Computed values

IrRhPd2 (C2/m), (010) surface, 6.8 Å film | LDA (remark: doubtful: it includes the strain energy of another functional's geometry) | surface energy γ 2.9 J/m2
CaSi, (100)-cut slab, thickness ≈ 11 Å, Ba substituted for the outermost Ca | PBEsol | work function 2.8 eV
tetragonal La₂SbF₂Cl (P4mm, no. 99), neutral F-site vacancy, 24-atom simulation cell | PBEsol+D3 | M_tot per cell 0.972 Bohr magnetons | largest local spin magnetic moment μ_spin 0.212 Bohr magnetons
rhombohedral NbTaLi₂O₆ (R3, no. 146), neutral Nb on the Ta site, 40-atom simulation cell | PBEsol | theoretical largest gap near EF 3.484 eV | theoretical electronic gap between occupied and empty levels 3.484 eV
L10 NiFe (P4/mmm), (110) surface, 8.9 Å film | PBE | work function 4.6 eV
rhombohedral NbSiC₂ (R3m, no. 160), neutral Nb-site vacancy, 28-atom simulation cell | revPBE (remark: doubtful) | density of states within about 0.4 eV of the Fermi energy 0.269 states/eV per atom
hexagonal Mo₂WC₃ (P-6m2, no. 187), neutral interstitial H, 24-atom cell, chemical potentials of the pure elements | LAK (remark: doubtful: it includes the strain energy of another functional's geometry) | energy of formation 0.7 eV
α-GeSe, isolated sheet, 2L | PBE0@PBE | theoretical band-gap energy 2.1 eV [experiment: GeSe (Pnma): band gap 1.26 eV (nanostructure, 4 layers, diffuse reflectance)]
SiGe5C6 (P31m), (10-10) surface, 4.8 Å film | LDA | theoretical direct band gap 0.437 eV
rhombohedral ordered KCl₀.₇₅Br₀.₂₅ (R-3m, no. 166), neutral Cl-site vacancy (site 2 of 2), biaxially strained by +1% in the (0001) plane ({111} in cubic notation), cell of 32 atoms | PBEsol (remark: doubtful) | M_tot per cell 1 Bohr magnetons
Sb₂Te₂Se, isolated sheet | PBE+D3 | CBM depth below vacuum 4.1 eV
tetragonal SnSi₅ (I-4m2, no. 119) | PBE (remark: doubtful: the gap is so narrow that the bands may be inverted) | conduction-band effective mass 0.29 m_0
orthorhombic ordered Zr₀.₅Ti₀.₅Si (Pmn2₁, no. 31), neutral Si-site vacancy (next to 2 Si, 3 Ti and 4 Zr), 32-atom cell, chemical potentials of the pure elements | PBE | energy of formation 2.8 eV
PtS₂, neutral S-site vacancy in a sheet, biaxial ε∥ = +2%, cell size 36 atoms, S-rich chemical potentials | PBE (remark: doubtful: it includes the strain energy of another functional's geometry) | energy of formation 1.9 eV
ScInN2 (P3m1), C substituting for N (site 4 of 6), 1 in 18 | MACE-MPA-0 (machine-learned potential) | substitution energy E_sub 2.4 eV
monoclinic Al₄In₄As₃Sb₅ (Cm, no. 8), neutral In on the Sb site (site 3 of 5), 48-atom cell, chemical potentials of the pure elements | MACE-MPA-0+D3(BJ) (machine-learned potential) | energy of formation 1.6 eV